Computed values

RhAl3S6 in R-3 by LDA (remark: without LO-TO splitting) → ω$_{max}$(Γ) 408 cm-1
NbCu$_{2}$ in Immm, No. 71 by PET-MAD-S 1.6 (machine-learned potential) (remark: doubtful: it relaxed to a cell whose proportions differ from the given one's by over 8%; without LO-TO splitting) → ω$_{max}$(Γ) 235 cm-1
AgAsCO in P2$_{1}$/m, No. 11 by LDA (remark: without LO-TO splitting) → ω$_{max}$(Γ) 1940 cm-1
SrCaAuAg in F$\bar{4}$3m, No. 216 by PET-OMat-S (machine-learned potential) (remark: without LO-TO splitting) → ω$_{max}$(Γ) 159 cm-1
Zn$_{3}$Mg$_{2}$STe$_{4}$ in R3m, No. 160 by SevenNet-l3i5 (machine-learned potential) (remark: without LO-TO splitting) → ω$_{max}$(Γ) 319 cm-1
PbLaO$_{2}$F in P2$_{1}$/m, No. 11 by HSE06 (remark: without LO-TO splitting) → ω$_{max}$(Γ) 487 cm-1
MgV$_{2}$O$_{6}$ in C2/m, No. 12, under biaxial strain of -1.6% in the (010) plane by HSE06 (remark: without LO-TO splitting) → ω$_{max}$(Γ) 1063 cm-1; vs measured: unstrained MgV2O6 (C2/m): highest zone-centre phonon 925 cm⁻¹ (powder, Raman)
2H-NbSe$_{2}$ in P6$_{3}$/mmc, No. 194, +4.5% (0001) biaxial strain, out-of-plane dimension fixed by GFN1-xTB (tight binding) (remark: without LO-TO splitting) → ω$_{max}$(Γ) 230 cm-1
Ca$_{2}$AlTaO$_{6}$ in Fm$\bar{3}$m, No. 225, with the lattice vectors of Sr$_{2}$AlTaO$_{6}$ by HSE06 (remark: without LO-TO splitting) → ω$_{max}$(Γ) 882 cm-1
LiTiPtTl in F$\bar{4}$3m, No. 216 by PET-OMat-S (machine-learned potential) (remark: without LO-TO splitting) → ω$_{max}$(Γ) 355 cm-1
Al$_{2}$B in P$\bar{3}$m1, No. 164 by PET-OMat-S (machine-learned potential) (remark: without LO-TO splitting) → ω$_{max}$(Γ) 975 cm-1
Cu$_{3}$P in P6$_{3}$22, No. 182 by HSE06 (remark: without LO-TO splitting) → ω$_{max}$(Γ) 355 cm-1
ordered Hg$_{0.75}$Zn$_{0.25}$Se in R3m, No. 160, under biaxial strain of +2% in the (11$\bar{2}$0) plane by SG4 (remark: without LO-TO splitting) → ω$_{max}$(Γ) 205 cm-1
InGaAl₄P₆ in P3m1, (0001) plane strained biaxially by -1% by PBEsol (remark: without LO-TO splitting) → ω$_{max}$(Γ) 474 cm-1
InGa$_{2}$Al$_{3}$P$_{6}$ in P3m1, No. 156 by PBEsol (remark: without LO-TO splitting) → ω$_{max}$(Γ) 458 cm-1
2H-BaNiO₃ in P6₃/mmc, [0001] axis strained uniaxially by -3% by LDA (remark: without LO-TO splitting) → ω$_{max}$(Γ) 704 cm-1
Cd$_{4}$Zn$_{2}$Se$_{2}$Te$_{3}$S in P1, No. 1, +2% (100) biaxial strain, out-of-plane dimension fixed by HSE06 (remark: without LO-TO splitting) → ω$_{max}$(Γ) 255 cm-1
InGa$_{3}$AlP$_{5}$ in R3m, No. 160, with the lattice vectors of InGa$_{3}$AlAs$_{5}$ by r2SCAN (remark: without LO-TO splitting) → ω$_{max}$(Γ) 401 cm-1
NbPd$_{6}$Zn in P4/mmm, No. 123 by PBEsol (remark: without LO-TO splitting) → ω$_{max}$(Γ) 224 cm-1
TiNbSe$_{4}$ in P$\bar{3}$m1, No. 164 by r²SCAN+D3(BJ) (remark: without LO-TO splitting) → ω$_{max}$(Γ) 325 cm-1
ordered Ga$_{0.75}$Al$_{0.25}$N in R3m, No. 160, uniaxial [11$\bar{2}$0] strain of -1.6% by GFN1-xTB (tight binding) (remark: without LO-TO splitting) → ω$_{max}$(Γ) 529 cm-1
CsRbGeCl$_{4}$ in I4mm, No. 107, +2% [110] uniaxial strain, lateral dimensions fixed by LDA (remark: without LO-TO splitting) → ω$_{max}$(Γ) 214 cm-1
Heusler TiFe$_{2}$Sn by BEEF-vdW (remark: without LO-TO splitting) → ω$_{max}$(Γ) 262 cm-1
LaY$_{3}$Pd$_{4}$O$_{10}$ in Pm, No. 6, under biaxial strain of +2.4% in the (001) plane by PBEsol (remark: without LO-TO splitting) → ω$_{max}$(Γ) 582 cm-1
ordered AlAs$_{0.6}$P$_{0.4}$ in R3m, No. 160 by r2SCAN (remark: without LO-TO splitting) → ω$_{max}$(Γ) 460 cm-1
ScGa4AlN6 in P3m1 by PET-OMAD-S (machine-learned potential) (remark: without LO-TO splitting) → ω$_{max}$(Γ) 770 cm-1
SbP$_{3}$O$_{4}$F$_{4}$ in P1, No. 1, with the lattice vectors of SbAs$_{3}$O$_{4}$F$_{4}$ by HSE06+D3(BJ) (remark: without LO-TO splitting) → ω$_{max}$(Γ) 965 cm-1
NaTlS in P3m1, No. 156 by PBEsol (remark: without LO-TO splitting) → ω$_{max}$(Γ) 214 cm-1
RbAuSe in Cmcm by PBEsol (remark: without LO-TO splitting) → ω$_{max}$(Γ) 236 cm-1
RuCu$_{3}$Al$_{4}$ in P4/mmm, No. 123 by SOGGA (remark: without LO-TO splitting) → ω$_{max}$(Γ) 419 cm-1
Nb3Al3Si2C4 in P-3m1 by PBEsol (remark: without LO-TO splitting) → ω$_{max}$(Γ) 696 cm-1
Cd$_{2}$GeSe$_{4}$ in I$\bar{4}$2m, No. 121, under biaxial strain of +2.4% in the (001) plane by r2SCAN (remark: without LO-TO splitting) → ω$_{max}$(Γ) 282 cm-1